{"formula": "tetragonal Ca4CBr4", "sg": "I4/mmm", "xc": "DFT (PBE)", "computed smallest direct gap [eV]": 0.242}
{"formula": "trigonal In3GaAl2N6", "sg": "P3m1", "case": "[1-100] axis strained uniaxially by +1.5%", "xc": "PBE0@PBE", "computed smallest direct gap [eV]": 2.004}
{"formula": "orthorhombic niobia", "sg": "Pmmn", "case": "[001] axis strained uniaxially by +2%", "xc": "DFT (PBE)", "computed smallest direct gap [eV]": 3.020, "experiment": "unstrained Nb2O5 (orthorhombic T-phase, Pbam): band gap = 3.42 eV (powder, UV-vis spectroscopy)"}
{"formula": "ScLu2AlO6", "sg": "R3", "xc": "HSE06 hybrid DFT", "computed smallest direct gap [eV]": 6.465}
{"formula": "cubic magnesium silicide", "sg": "Fm-3m", "xc": "HSE06@PBE", "computed smallest direct gap [eV]": 2.551, "experiment": "smallest direct gap = 2.17 eV (roughly, at 77 K, by reflectivity)"}
{"formula": "rhombohedral BaAl2HfO6", "sg": "R32", "case": "lattice parameters set to BaAl2TiO6 values", "xc": "DFT (PBEsol)", "computed smallest direct gap [eV]": 3.122}
{"formula": "orthorhombic Ge2ZrTiO6", "sg": "Pmm2", "xc": "PBE0", "computed smallest direct gap [eV]": 4.006}
{"formula": "AlB2N3", "sg": "Cm", "xc": "DFT (PBE)", "computed smallest direct gap [eV]": 3.507}
{"formula": "HfTi3O8", "sg": "P2/m", "case": "-1.5% biaxial strain in the (100) plane", "xc": "PBE+U", "computed smallest direct gap [eV]": 2.474}
{"formula": "tetragonal Cs2InBiBrCl5", "sg": "I4mm", "xc": "r2SCAN meta-GGA", "computed smallest direct gap [eV]": 1.638}
{"formula": "hexagonal ordered MgS0.5Se0.5", "sg": "P63mc", "xc": "HSE06 hybrid DFT", "computed smallest direct gap [eV]": 3.800}
{"formula": "trigonal Mg4GeSiO8", "sg": "P3m1", "case": "[0001] axis strained uniaxially by +1.6%", "xc": "HSE06@PBE", "computed smallest direct gap [eV]": 5.789}
{"formula": "GeSiN2O", "sg": "Cm", "xc": "mBJ", "computed smallest direct gap [eV]": 4.815}
{"formula": "scheelite-type yttrium orthovanadate", "sg": "I41/a", "xc": "B3LYP", "computed smallest direct gap [eV]": 4.552, "experiment": "YVO4 (I41/amd): band gap = 3.5 eV (host of activated phosphor)"}
{"formula": "15R-ZnS", "sg": "R3m", "case": "+4.5% shear strain between [11-20] and [1-100]", "xc": "DFT (PBEsol)", "computed smallest direct gap [eV]": 2.002, "experiment": "unstrained ZnS (cubic, F-43m): band gap = 3.8 eV (single crystal)"}
{"formula": "Al3GaO6", "sg": "R3", "xc": "DFT (PBE)", "computed smallest direct gap [eV]": 4.987, "experiment": "Al3GaO6 (alloy, R-3c): band gap = 7.88 eV (film, XPS energy-loss onset)"}
{"formula": "wurtzite aluminum arsenide", "case": "+3% shear, axes [0001] and [11-20]", "xc": "HSE06@PBE", "computed smallest direct gap [eV]": 2.460, "experiment": "unstrained AlAs (F-43m): smallest direct gap = 3.02 eV"}
{"formula": "AlSb", "sg": "F-43m", "xc": "PW91", "computed smallest direct gap [eV]": 1.264, "experiment": "smallest direct gap = 2.22 eV (zincblende)"}
{"formula": "TaNbO5", "sg": "Pm", "xc": "DFT (PBEsol)", "computed smallest direct gap [eV]": 2.461}
{"formula": "rhombohedral Zr3Ge3N8", "sg": "R3", "case": "(0001) biaxial strain, ε = -2%", "xc": "GLLB-SC", "computed smallest direct gap [eV]": 4.079}
{"formula": "tetragonal ordered Zr0.5Hf0.5O2", "sg": "P-4m2", "case": "+2% biaxial strain parallel to (001), zero out-of-plane strain", "xc": "HSE06@PBE", "computed smallest direct gap [eV]": 6.053}
{"formula": "rhombohedral ordered Sc0.5In0.5N", "sg": "R-3m", "case": "[0001] axis strained uniaxially by +3%", "xc": "HSEsol+SOC", "computed smallest direct gap [eV]": 3.044}
{"formula": "scheelite-type silver pertechnetate", "sg": "I41/a", "case": "P = 3 GPa", "xc": "DFT (PBEsol)", "computed smallest direct gap [eV]": 1.472}
{"formula": "trigonal ordered Ga0.75Al0.25N", "sg": "P3m1", "case": "[0001] axis strained uniaxially by -2.25%", "xc": "GW (G₀W₀@PBE)", "computed smallest direct gap [eV]": 3.426, "experiment": "Ga0.75Al0.25N (alloy, P63mc): band gap = 3.95 eV (film, 106 nm, 300 K, spectroscopic ellipsometry)"}